HSE06 gives Hf₂Zr₂C₃O [#166] (under 10 GPa) a density of states within about 0.2 eV of the Fermi level of 0.226 states/eV per atom.
When Ti3Cu4 (I4/mmm) is measured, the ordered moment is 0.17 μB (single crystal, for Ti, 5 K, single-crystal neutron diffraction). PBEsol+SOC predicts that Ti₃Cu₄ intermetallic [#139] has a density of states within about 0.2 eV of the Fermi level of 0.522 states/eV per atom, a largest spin moment on one atom of 0.289 μB and a largest orbital moment on one atom, in size of 0.003 μB.
MS2 predicts that the niobium boride Nb₃B₄ [#71] (+0.8% (010) biaxial strain) has a density of states within about 0.2 eV of the Fermi level of 0.291 states/eV per atom.
MGGAC predicts that Ni₂CuIn₂ intermetallic [#164] (+1.5% (0001) biaxial strain) has a density of states within about 0.2 eV of the Fermi level of 0.554 states/eV per atom.
LDA predicts that MgZnGa [I4mm] has a density of states within about 0.2 eV of the Fermi level of 0.367 states/eV per atom.
GGA-PBEsol gives the iron aluminum germanide Fe₆AlGe [#123] a density of states within about 0.2 eV of the Fermi level of 0.553 states/eV per atom, a spin polarisation near the Fermi level of -54.31 % and a largest spin moment on one atom of 2.315 μB.
AM05 predicts that the yttrium rhodium gallium silicide YRh₂GaSi [#129] has a density of states within about 0.2 eV of the Fermi level of 0.626 states/eV per atom.
vdW-DF3-opt2 predicts that Zn₄P₂ClI [#166] has a density of states within about 0.2 eV of the Fermi level of 0.191 states/eV per atom.
BEEF-vdW predicts that SrCaIrPtSn₄ [#38] (-1% (001) biaxial strain) has a density of states within about 0.2 eV of the Fermi level of 0.396 states/eV per atom.
MS0 predicts that the manganese osmium selenide MnOsSe₂ [#115] has a density of states within about 0.2 eV of the Fermi level of 0.535 states/eV per atom, a mean Fermi velocity of 4.309 10⁵ m/s, a spin polarisation near the Fermi level of 28.76 % and a largest spin moment on one atom of 3.021 μB.
r²SCAN predicts that ZrRu7 [Fm-3m] has a density of states within about 0.2 eV of the Fermi level of 0.971 states/eV per atom, a shear modulus (Hill average) of 142.0 GPa, a Young's modulus (Hill average) of 365.4 GPa, an elastic constant C11 of 405.2 GPa, an elastic constant C12 of 225.9 GPa and an elastic constant C44 of 193.2 GPa.
r²SCAN gives Mn₄Co₅ intermetallic [#139] (+3.6% [100] uniaxial strain, lateral dimensions fixed) a density of states within about 0.2 eV of the Fermi level of 0.400 states/eV per atom, a spin polarisation near the Fermi level of -26.62 %, a largest spin moment on one atom of 3.587 μB, an energy relative to the unstrained cell of 9.469 meV/atom and a uniaxial stress, positive in tension of 6.678 GPa.
r2SCAN+D3(BJ) predicts that the hafnium titanium vanadium selenide HfTiVSe₆ [#8] (ε_[010] = +1.5%, uniaxial) has a density of states within about 0.2 eV of the Fermi level of 0.372 states/eV per atom, a spin polarisation near the Fermi level of 60.22 %, a largest spin moment on one atom of 1.484 μB, an energy relative to the unstrained cell of 1.329 meV/atom and a uniaxial stress, positive in tension of 1.358 GPa.
HSE06 gives TaTi₅Co₂ intermetallic [#115] a density of states within about 0.2 eV of the Fermi level of 0.801 states/eV per atom.
r2SCAN+SOC predicts that CrPd₃ intermetallic [#139] (under 10 GPa) has a density of states within about 0.2 eV of the Fermi level of 1.151 states/eV per atom, a largest spin moment on one atom of 3.410 μB and a largest orbital moment on one atom, in size of 0.034 μB.
r2SCAN+rVV10 predicts that MgCu2ZnO4 [Pmm2] (on the lattice of MgSn2ZnO4) has a density of states within about 0.2 eV of the Fermi level of 0.095 states/eV per atom, a spin polarisation near the Fermi level of -2.60 % and a largest spin moment on one atom of 0.654 μB.
GGA-PBEsol gives TaNb₂Cr₄Mo intermetallic [#47] a density of states within about 0.2 eV of the Fermi level of 0.654 states/eV per atom, a shear modulus (Hill average) of 86.63 GPa, a Young's modulus (Hill average) of 231.0 GPa, a Poisson's ratio (Hill average) of 0.333, a longitudinal speed of sound in a polycrystal of 5.929 km/s and a transverse speed of sound in a polycrystal of 2.965 km/s.
r²SCAN gives Sc₂OsNi intermetallic [#123] (remark: doubtful) a density of states within about 0.2 eV of the Fermi level of 0.337 states/eV per atom.
r2SCAN+SOC gives the calcium gold silicide CaAu₅Si₂ [#71] (ε_[010] = +0.5%, uniaxial) a density of states within about 0.2 eV of the Fermi level of 0.301 states/eV per atom.
SCAN+rVV10 predicts that V₈Ag intermetallic [#139] has a density of states within about 0.2 eV of the Fermi level of 1.034 states/eV per atom.
GGA-PBEsol gives the indium telluride InTe₂ [#164] (-0.5% (101̄0) biaxial strain) a density of states within about 0.2 eV of the Fermi level of 0.535 states/eV per atom, a mean Fermi velocity of 8.136 10⁵ m/s, an energy relative to the unstrained cell of 0.301 meV/atom and a mean in-plane stress, positive in tension of -0.344 GPa.
BEEF-vdW predicts that the silver indium antimonide AgIn₂Sb [#123] has a density of states within about 0.2 eV of the Fermi level of 0.445 states/eV per atom and a mean Fermi velocity of 9.432 10⁵ m/s.
PBEsol+SOC predicts that Fe2ZnSi [P4/mmm] (+4.5% uniaxial strain along [001], other dimensions held) has a density of states within about 0.2 eV of the Fermi level of 0.978 states/eV per atom, a largest spin moment on one atom of 0.762 μB and a largest orbital moment on one atom, in size of 0.034 μB.
r2SCAN+rVV10 gives ZnPt₄Ni₂Pd₂ intermetallic [#44] a density of states within about 0.2 eV of the Fermi level of 0.689 states/eV per atom, a spin polarisation near the Fermi level of -29.61 % and a largest spin moment on one atom of 1.031 μB.